{"compound": "B1 zirconium nitride", "system": "neutral N self-interstitial (Nᵢ), 32-atom host supercell, Zr-rich regime", "method": "r²SCAN", "remark": "doubtful", "E_f [eV]": 6.6}
{"compound": "TlNaO₂", "space_group": "R-3m", "system": "N dopant on an O site (NO), substituted fraction x = 1/14", "method": "MACE-MPA-0 (machine-learned potential)", "ΔE_sub [eV]": 4.2}
{"compound": "BiCs₃SbBr₉", "space_group": "P3m1", "method": "r2SCAN+D3(BJ)-ATM", "theoretical energy band gap [eV]": 2.5}
{"compound": "ScInGa2O6", "space_group": "R3", "method": "GGA-PBE", "average volume per atom [Å^3/atom]": 11}
{"compound": "FeHf₆Sb₂", "space_group": "P-62m", "method": "GGA-PBE", "average volume per atom [Å^3/atom]": 21}
{"compound": "Ta₂HfC₃", "space_group": "Immm", "method": "PET-OMAD-S (machine-learned potential)", "remark": "without LO-TO splitting", "maximum zone-center phonon frequency (no LO-TO splitting) [cm⁻¹]": 655}
{"compound": "cupric oxide (CuO)", "system": "slab cut parallel to the (101) plane, approximately 10 Å thick, with S on the outermost O sites", "method": "RPBE+D3", "E_vac − EF [eV]": 5.2}
{"compound": "SnHfGeSiO₈", "space_group": "Imm2", "method": "GGA-PBEsol", "total (electronic + ionic) dielectric constant": 32}
{"compound": "NbHf₂N₃", "space_group": "Immm", "system": "neutral N vacancy (VN) (site 1 of 2), 30-atom supercell, elemental reference states", "method": "DFT-LDA", "remark": "doubtful: it includes the strain energy of another functional's geometry", "E_f [eV]": 4.0}
{"compound": "WC-type tantalum nitride(11-20) surface", "system": "4.4 Å thick film", "method": "PET-MAD-S 1.6 (machine-learned potential)", "surface energy σ [J/m^2]": 3.4}
{"compound": "Al₅N₂P₂As(11-20) surface", "space_group": "R3m", "system": "3.6 Å thick film", "method": "GGA-PBEsol", "theoretical direct band gap [eV]": 1.883}
{"compound": "hexagonal close-packed aluminum", "system": "neutral lattice vacancy (VAl), 48-atom supercell, elemental reference states", "expt.": "Al (Fm-3m): vacancy formation energy = 0.67 eV (monovacancy)", "method": "PET-MAD-S 1.6 (machine-learned potential)", "E_f [eV]": 0.7}
{"compound": "MnFeNi", "space_group": "P3m1", "system": "neutral Fe-on-Mn antisite, 27-atom cell, from the pure elements", "method": "PET-OMat-S (machine-learned potential)", "E_f [eV]": 0.1}
{"compound": "Al₂Ti(001) surface", "space_group": "I4₁/amd", "system": "18.1 Å thick film", "method": "SCAN", "remark": "doubtful: it includes the strain energy of another functional's geometry", "surface energy σ [J/m^2]": 1.7}
{"compound": "silver(II) oxide (AgO)", "space_group": "P4₂/mmc", "method": "r²SCAN", "lattice constant a [Å]": 3.235, "length of lattice vector c [Å]": 5.549}
{"compound": "Ta2NbSi6", "space_group": "C222", "system": "V substituting for Nb, 1 in 4", "method": "GGA-PBE", "lattice constant a [Å]": 4.783, "unit cell dimension b [Å]": 8.310, "length of lattice vector c [Å]": 6.585, "mean distance between the dopant and its 10 nearest neighbours [Å]": 2.661, "relative change in volume per atom [%]": -0.968}
{"compound": "Al₂In₃P₅", "space_group": "Imm2", "system": "neutral P vacancy (VP) (site 1 of 3), supercell size: 30 atoms", "expt.": "Al2In3P5 (alloy, P63mc): band gap = 2.23 eV (nanostructure, 300 K, photoluminescence)", "method": "HSE03", "theoretical widest gap in the density of states around EF [eV]": 0.999, "theoretical ε(lowest unoccupied) − ε(highest occupied) [eV]": 0.246, "total magnetic moment per cell [μ_B]": 0.999, "largest local spin magnetic moment μ_spin [μ_B]": 0.186}
{"compound": "wurtzite CdTe", "space_group": "P63mc", "system": "(10-10) surface, 11.9 Å film", "expt.": "CdTe (P63mc): band gap = 1.47 eV (film, UV-Vis absorption)", "method": "GGA-PBE", "theoretical energy band gap [eV]": 1.4}
{"compound": "delta-CsPbI3", "space_group": "Pnma", "method": "GGA-PBEsol", "theoretical direct band gap [eV]": 2.414}
{"compound": "Fe₃Mn", "space_group": "Pm-3m", "method": "WC", "remark": "doubtful: it includes the strain energy of another functional's geometry", "ΔE_mix vs. Fm-3m Fe and Fm-3m Mn [meV per atom]": -22.04}
{"compound": "Al₄BAs₄Sb", "space_group": "Cm", "method": "r²SCAN", "E_f [eV atom⁻¹]": -0.3}
{"compound": "ZrSi", "system": "(010) film, about 10 Å thick, with Pt for the outermost Zr", "method": "GGA-PBE", "mean nearest-neighbour distance [Å]": 2.529, "thickness excluding van der Waals radii [Å]": 7.772, "distance from a substituted site to the nearest host atom in the film [Å]": 2.411}
{"compound": "NbTaN₂(010) surface", "space_group": "Pmm2", "system": "7.3 Å thick film", "method": "GGA-PBEsol", "surface energy σ [J/m^2]": 3.3}
{"compound": "ReO3-type aluminum fluoride", "method": "PBE+D3(BJ)", "remark": "doubtful", "hole effective mass (harmonic mean over directions) [mₑ]": 2.739}
{"compound": "WVO4", "space_group": "Cmmm", "system": "(100) surface, 13.3 Å film", "method": "GGA-PBE", "mean nearest-neighbour distance [Å]": 1.903, "distance between the top and bottom atomic planes of the slab [Å]": 12.79, "minimum nearest-neighbour distance [Å]": 1.766}
{"compound": "arsenic triiodide (AsI₃)", "system": "Cd dopant on an As site (CdAs) in a sheet, substituted fraction x = 1/8", "method": "r²SCAN", "remark": "doubtful: it includes the strain energy of another functional's geometry", "ΔE_sub [eV]": -0.5}
{"compound": "fcc indium", "system": "substitutional Ge (GeIn), substituted fraction x = 1/27", "method": "PET-OMat-S (machine-learned potential)", "ΔE_sub [eV]": 0.3}
{"compound": "α-zinc diphosphide(001) surface", "system": "13.8 Å thick film", "expt.": "bulk ZnP2 (P41212): band gap = 2.18 eV (single crystal, 293 K)", "method": "GLLB-SC", "theoretical energy band gap [eV]": 2.6}
{"compound": "D022-Ga₃Ti(100) surface", "space_group": "I4/mmm", "system": "3.8 Å thick film", "method": "GGA-PBE", "surface energy σ [J/m^2]": 1.4}
{"compound": "VTiSi₄(010) surface", "space_group": "Amm2", "system": "3.5 Å thick film", "method": "GGA-PBEsol", "N(E) within ~0.2 eV of EF [states/eV per atom]": 1.207}
{"compound": "Al3P2As", "space_group": "P3m1", "system": "(11-20) surface, 3.9 Å film", "method": "HSE", "electron affinity (EA) [eV]": 3.5}
{"compound": "MoPt2-type Ni₂V(100) surface", "system": "3.7 Å thick film", "method": "GGA-PBE", "N(E) within ~0.2 eV of EF [states/eV per atom]": 1.523}